Crystal  Space group  System  Theory  Remark  Result  measured
Sc<sub>4</sub>AgCu(110)  P4/mmm  9.1 Å film  r2SCAN  -  electron work function 3.29 eV  -
ScCuOS(101)  P4/nmm  6.6 Å film  PBEsol  -  ionization potential (IP) 4.26 eV  -
alpha-TeO2  P41212  Na substituting for Te, 12.5% Na  MS1  doubtful: a missing or small moment may come from starting with too little spin, or none  theoretical largest eigenvalue gap in the neighborhood of the Fermi level 0.626 eV; theoretical HOMO-LUMO gap 0.000 eV  undoped TeO2 (P41212): band gap = 3.58 eV (powder, 295 K, diffuse reflectance)
Ti<sub>3</sub>IrCo<sub>2</sub>  P4/mmm  manganese substitutional on cobalt, 1 in 8  PBEsol  -  density of electronic states g(E) within roughly 0.4 eV on either side of the Fermi level 1.009 states/eV per atom; spin polarization P close to the Fermi level 9.67 %; highest spin moment of any atom 0.972 μB  -